Calculated properties

compound, space group, measured, functional, remark, result
orthorhombic AlPtPd14, Amm2, -, DFT-r2SCAN, -, volume 14.9 Å³/atom
orthorhombic AlHfMg14, Amm2, -, DFT-r2SCAN, -, field gradient Vzz (Hf) 4.65 ×10²¹ V/m²; field gradient's asymmetry (Hf) 0.50; quadrupole coupling size (Hf) 379 MHz; highest NQR line (Hf) 79.1 MHz; field gradient Vzz (Al) -2.87 ×10²¹ V/m²; field gradient's asymmetry (Al) 0.06
C10H24GaN3, P-1, -, r2SCAN+rVV10, -, bulk over shear modulus 1.67; longitudinal sound speed 3.73 km/s; transverse sound speed 2.15 km/s; mean sound speed 2.39 km/s; Debye temperature 356 K; minimum lattice thermal conductivity 1.1 W/(m K)
tetragonal ZrHfMg, P4/nmm, -, DFT-r2SCAN, -, absorption of a small sphere in water (400 to 700 nm) 15 μm²/μm³; absorption of a small sphere in water (700 to 1350 nm) 4.1 μm²/μm³
YMgPt2Ga4, Amm2, -, DFT-r2SCAN, -, resistivity times mean free path along worst axis 20.2 ×10⁻¹⁶ Ω m²
monoclinic Zr2NiSe4, C2/m, -, DFT-r2SCAN, -, "electrons per atom (filled shells, Ni 3d) 8.8; band centre from the Fermi level (filled shells, Ni 3d) -2.02 eV; electrons per atom (filled shells, Zr 4d) 2.9; electrons per atom (filled shells, Se 4p) 4.5; band centre from the Fermi level (filled shells, Se 4p) -4.04 eV"
Cs2Fe(SO4)2·6H2O, P21/c, -, r2SCAN+U, -, elastic constant (C46) -0.2 GPa
Na8P8O24·6H2O, P-1, -, DFT-r2SCAN, -, shear modulus 18.4 GPa; Young's modulus 46.7 GPa; Poisson ratio 0.27; density 2.21 g/cm³; hydrostatic bulk modulus 33.1 GPa; universal anisotropy index 0.55
triclinic TiICl2, P-1, -, r2SCAN+U+rVV10 shifted to the HSE06 gap, -, refractive index at 589 nm (at 24° from c) 2.11; refractive index at 589 nm (at 12° from a) 2.18; refractive index at 589 nm (at 35° from b) 2.25
BaSrMg, Pnma, -, DFT-r2SCAN, -, magnetisation 0.018 T; spin polarisation at Fermi level -14 %
monoclinic UNd2K2S6, C2/m, -, DFT-HSE06, 4f levels left out, calculated band gap 2.65 eV
Ag2BiSbSe4, Imma, -, r2SCAN shifted to the HSE06 gap, -, calculated onset above band gap 0.84 eV; onset of direct absorption at 10 per μm 1.57 eV; direct absorption at 589 nm 38 per μm; efficiency of an ideal solar cell 0.5 μm thick by direct absorption 9.8 %
C7H10O5, P1, -, DFT-HSE06, -, calculated band gap 6.63 eV
hexagonal InPdSm, P-62m, -, DFT-r2SCAN, -, shear modulus 23.2 GPa; Young's modulus 64.2 GPa; Poisson ratio 0.38; density 9.13 g/cm³; hydrostatic bulk modulus 89.6 GPa; universal anisotropy index 2.6
tetragonal CoNa5O2Se, P4/mmm, -, DFT-r2SCAN, -, formation energy -1.27 eV/atom
trigonal Sn3La9N2, P-3m1, -, DFT-r2SCAN, -, nearest neighbours (La–N) 2.49 Å; nearest neighbours (La–Sn) 3.59 Å
monoclinic RuLa3I3, P21/m, -, r2SCAN+rVV10, -, "electrons per atom (filled shells, La 5d) 2.0; band centre from the Fermi level (filled shells, La 5d) -2.62 eV; electrons per atom (filled shells, La 4f) 0.2; band centre from the Fermi level (filled shells, La 4f) -2.36 eV; electrons per atom (filled shells, Ru 4d) 7.3; band centre from the Fermi level (filled shells, Ru 4d) -2.28 eV"
orthominasragrite (VO(SO4)·5H2O), -, "VOSO4(H2O)5 (minasragrite, P21/c): refractive index = 1.536 (at 589 nm, biaxial crystal)", r2SCAN+U+rVV10 shifted to the HSE06 gap, -, refractive index at 589 nm (along a) 1.54; refractive index at 589 nm (along b) 1.55; refractive index at 589 nm (along c) 1.65
cubic RuMgNd4, F-43m, -, DFT-r2SCAN, -, nearest neighbours (Nd–Ru) 2.83 Å; nearest neighbours (Mg–Mg) 3.11 Å; nearest neighbours (Nd–Mg) 3.44 Å
triclinic C14H22CoN4O10, P-1, -, r2SCAN+rVV10, -, net magnetic moment 0.06 μB/atom
tetragonal BeSO4·4H2O, I-4c2, volume = 9.49 Å³/atom (diffraction), r2SCAN+rVV10, -, volume 9.3 Å³/atom
orthorhombic BiIn2Te, Cmcm, -, r2SCAN+rVV10, -, formation energy -0.16 eV/atom
orthorhombic CoZn3YBaO7, Cmc21, -, r2SCAN+U, -, largest spin moment within a sphere 2.82 μB; best other order less best altermagnet -5.8 meV per magnetic atom
monoclinic CsAsSe2, P21/c, -, r2SCAN+rVV10, -, energy above hull 0.0 meV/atom; cohesive energy 3.07 eV/atom; density 4.54 g/cm³